First-principles data

Within PET-MAD-S 1.6 (machine-learned potential), PbSb3 (R-3m) is found to have a ΔHf of -0.01 eV atom⁻¹.

FePdSe4 (P21/c) was studied in DFT-HSE06 (remark: doubtful), where its calculated lowest direct bandgap equals 0.408 eV.

monoclinic In₃Pd₃Ni₄ (P2/m, #10) was studied in DFT-r2SCAN, where its average distance from the Pd site to its first coordination shell equals 2.779 angstrom.

Within DFT-PBEsol, PdCo2PtSn2 (P3m1) is found to have an isotropic aggregate VS of 1.641 km s⁻¹ and an elastic Debye temperature θD of 223.8 K.

tetragonal ordered Mo₃Sn₀.₅Si₀.₅ (P4/mmm, #123) was studied in PET-OMAD-S (machine-learned potential), where its atomic volume equals 15.4 Å^3/atom.

trigonal InPd₆Y₂ (P3̄m1, #164) was studied in DFT-HSE06, where its lowest ω_opt(Γ) (< 0 if imaginary) equals 70.28 1/cm.

cubic PbPd₇ (Fm3̄m, #225) was studied in GFN1-xTB (tight binding), where its atomic volume equals 16.4 Å^3/atom.

Within DFT-PBEsol, hexagonal Co₆BGa₂ (P6̄2m, #189) (treated as non-magnetic) is found to have an atomic volume of 10.4 Å^3/atom.

Within DFT-PBEsol, orthorhombic RuMo₂Nb₃ (Cmmm, #65) (+1.5% biaxial strain parallel to (001)) is found to have an atomic volume of 16.3 Å^3/atom.

tetragonal ScZn₂PN₄ (I4̄, #82) was studied in LDA+U, where its calculated Eg equals 2.24 eV.

triclinic CH₇F₅N₆O₂S (P1̄, #2) was studied in r2SCAN+D3(BJ), where its calculated Eg equals 3.99 eV.

Within MACE-MPA-0 (machine-learned potential), IrAgCuAl5 (P3m1) is found to have an elastic tensor component C11 of 176.7 GPa, an elastic tensor component C12 of 106.9 GPa, an elastic tensor component C13 of 56.33 GPa, an elastic tensor component C33 of 184.6 GPa and an elastic tensor component C44 of 21.32 GPa.

trigonal ordered In₀.₂₅Al₀.₇₅Sb₀.₆₂₅As₀.₃₇₅ (P3m1, #156) (-1% biaxial strain parallel to (0001)) was studied in DFT-r2SCAN, where its strong-absorption edge at α = 10 × 10⁴ cm⁻¹ equals 2.516 eV, its reflectance at 589 nm equals 33.62 %, its refractive index at a wavelength of 589 nm equals 3.749, its extinction coefficient k at 589 nm equals 0.197, its refractive index at a wavelength of 193 nm equals 1.084 and its extinction coefficient k at 193 nm equals 2.401.

trigonal ZnCo₈Nb₃ (P3m1, #156) was studied in PET-OMat-S (machine-learned potential) (remark: without LO-TO splitting), where its highest Γ-point phonon frequency equals 367 1/cm.

Within rev-vdW-DF2, hexagonal PtTe₂ (P6₃mc, #186) is found to have an atomic volume of 26.2 Å^3/atom. Experiment gives PtTe2 (P-3m1) a volume of 24.43 Å³/atom (diffraction).

Within DFT-PBEsol, Ta3Nb3W4Mo4 (Cmmm) is found to have a ΔHf of -0.07 eV atom⁻¹.

monoclinic Sn₂CdPb₅S₈ (Cm, #8) was studied in DFT-r2SCAN, where its atomic volume equals 25.6 Å^3/atom.

rhombohedral ordered Mg₀.₈Zn₀.₂S (R3m, #160) was studied in DFT-r2SCAN, where its electron effective mass m* equals 0.27 mₑ.

orthorhombic Pt₃Ti₂ (Cmcm, #63) was studied in DFT-r2SCAN, where its ΔHf equals -1.01 eV atom⁻¹.

Within N12, cubic AlFeRuTa (F4̄3m, #216) is found to have a lowest ω_opt(Γ) (< 0 if imaginary) of 208.2 1/cm.

Within DFT-PBEsol, tetragonal HfSn₂O₄ (P4₂/mbc, #135) is found to have an electron effective mass m* of 0.45 mₑ.

Within DFT-PBEsol, orthorhombic W₂Hf₂N₃ (Imm2, #44) is found to have a ΔHf of -0.99 eV atom⁻¹.

tetragonal ordered Hg₀.₂Mg₀.₈S (I4̄, #82) was studied in DFT-HSE06, where its mass per unit volume equals 3.274 g/cc, its mean nearest-neighbour (NN) spacing equals 2.458 angstrom, its lattice parameter a equals 9.022 angstrom, its lattice parameter c equals 5.710 angstrom and its mean distance d_avg of the 4 nearest atoms from the Mg site equals 2.449 angstrom.

tetragonal Al₂Ba₂O₅ (P4/mmm, #123) (P = 20 GPa) was studied in PET-MAD-S 1.6 (machine-learned potential), where its atomic volume equals 11.8 Å^3/atom.

Within MACE-MPA-0 (machine-learned potential), Sr2PtAl (R3m) is found to have an elastic tensor component C44 of 7.24 GPa, a polycrystalline Poisson's ratio ν (Hill average) of 0.327, a polycrystalline P-wave velocity of 2.723 km s⁻¹, an isotropic aggregate VS of 1.381 km s⁻¹ and an elastic Debye temperature θD of 142.3 K.

Sn3SSeTe (C2/m) (C2 order with 57% unlike pairs) was studied in r2SCAN+rVV10 (remark: doubtful: it includes the strain energy of another functional's geometry), where its ΔHf equals -0.38 eV atom⁻¹.

rhombohedral HgRb₄P₂ (R3̄m, #166) was studied in vdW-DF-cx, where its electron effective mass m* equals 0.29 mₑ.

rhombohedral ordered Mg₀.₄Cd₀.₄Zn₀.₂S (R3m, #160) (constrained to the Mg₂Cd₂ZnSe₅ lattice) was studied in DFT-HSE06, where its calculated Eg equals 1.79 eV.

Within evGW0@r2SCAN, monoclinic CdLi₂GeS₃Te (Cm, #8) is found to have a calculated Eg of 3.02 eV.

orthorhombic MoTi₂Ge₆ (C222, #21) (+0.5% biaxial strain parallel to (001)) was studied in DFT-HSE06, where its atomic volume equals 15.4 Å^3/atom.

rhombohedral SnIn₂PbO₆ (R3̄, #148) (P = 3 GPa) was studied in DFT (LDA) (remark: doubtful), where its harmonic mean of the directional hole effective masses equals 1.549 mₑ.

Within DFT-PBEsol, tetragonal Ni₂CaAs₂ (P4/nmm, #129) (-4.5% biaxial strain parallel to (001)) is found to have an E_strain of 31.41 meV atom⁻¹ and a ⟨σ∥⟩ (tension positive) of -6.760 GPa.